DFT (PBE) run on Bi1 Li2 Nb1 O6 (space group R3, #146), -1% (101̄0) biaxial strain finished: energy relative to the unstrained cell = 1.914 meV/atom, mean in-plane stress, positive in tension = -2.358 GPa
PBE+D3(BJ) run on WSTe (space group P-3m1), -0.75% biaxial strain in the (0001) plane finished: lowest optical phonon at the zone centre (negative if imaginary) = 28.21 cm⁻¹
optB88-vdW run on Pb2ZnSeTe2 (space group P3m1), at 6 GPa finished: calculated band gap = 0.0 eV
PET-OMAD-S (machine-learned potential) run on monoclinic RbTaO3 (space group C2/m), +3.6% uniaxial strain along [010] finished: volume = 17 Å³ per atom [measured: unstrained RbTaO3 (C2/m): volume 16.53 Å³/atom (diffraction)]
PET-OMat-S+D3(BJ) (machine-learned potential) run on Sb₂Te₃ (antimony telluride) (space group R3̄m, #166) finished: lowest optical phonon at the zone centre (negative if imaginary) = 49.65 cm⁻¹
rev-vdW-DF2 run on Ga1 Ge2 Sb1 Te5 (space group P3m1, #156), +1.5% (0001) biaxial strain finished: volume = 29 Å³ per atom
AM05 run on Al2 Fe1 Mn1 Sn2 (space group P4̄m2, #115), -1.2% (001) biaxial strain finished: calculated band gap = 0.0 eV
PBE+D3 run on InGa3Se4 (space group P3m1) finished: hole mass (harmonic mean over directions) = 0.178 m_e
DFT (PBEsol) run on NaCl-type cadmium sulfide finished: volume = 20 Å³ per atom [measured: CdS (F-43m): volume 24.81 Å³/atom (diffraction)]
r2SCAN meta-GGA run on Al1 In3 N6 Sc2 (space group C2/m, #12), shear strain of +3.38% between the [100] and [010] directions finished: calculated smallest direct gap = 2.756 eV
r2SCAN+rVV10 run on C4 Ge1 Pb3 (space group Pmm2, #25) finished: volume = 17 Å³ per atom
PET-OMat-S (machine-learned potential) run on As1 Nb3 P2 (space group Cc, #9) finished: formation energy = -0.9 eV per atom
rev-vdW-DF2 run on Mo1 Se2 Te6 W3 (space group Pm, #6), -4.5% (001) biaxial strain finished: volume = 23 Å³ per atom
DFT (PBEsol) run on Co3 Pd1 (space group Imm2, #44), moments aligned ferromagnetically finished: net magnetic moment = 1.4 μB per atom
MACE-MPA-0 (machine-learned potential) run on Nb1 O6 Pb2 Zr1 (space group P4/mmm, #123), uniaxial ε_[001] = -2.25%, ε⊥ = 0 finished: energy relative to the unstrained cell = 6.751 meV/atom, uniaxial stress, positive in tension = -7.007 GPa
LAK run on Ba1 I2 Li4 Se2 (space group P4/mmm, #123) finished: mean electron effective mass = 0.55 electron masses
DFT (PBE) run on Ga1 Ta3 (space group Cmmm, #65) finished: volume = 18 Å³ per atom
DFT (PBEsol) run on Cu1 Ir1 Sc2 V2 (space group P4/mmm, #123) finished: density = 7.933 g/cm³, mean distance to the nearest neighbour = 2.701 Å, lattice constant a = 2.993 Å, lattice constant c = 10.46 Å, mean distance from the Ir site to its 8 nearest neighbours = 2.611 Å
DFT (PBE) run on ScCu2InO4 (space group P2/m) finished: volume = 14 Å³ per atom
DFT (PBEsol) run on Ge1 Ni2 Si1 (space group P2₁/m, #11), +0.8% (100) biaxial strain finished: longest distance from Ge to its first shell of neighbours = 2.787 Å, strain normal to the (100) plane = -0.811 %
DFT (PBE) run on Hg4 P4 Pb1 Si1 (space group Amm2, #38) (remark: doubtful: it includes the strain energy of another functional's geometry) finished: formation energy = 0.2 eV per atom
DFT (PBEsol) run on Mo1 N5 V4 (space group R3̄m, #166), under 8 GPa finished: volume = 9 Å³ per atom
rSCAN run on PCl₃ (phosphorus trichloride) (space group R3̄, #148), under 1 GPa finished: hole mass (harmonic mean over directions) = 1.583 m_e
optB88-vdW run on LaRu4P12 (space group Im-3), -1% biaxial strain in the (001) plane finished: density of states within about 0.4 eV of the Fermi level = 0.183 states/eV per atom, energy relative to the unstrained cell = 3.243 meV/atom, mean in-plane stress, positive in tension = -3.345 GPa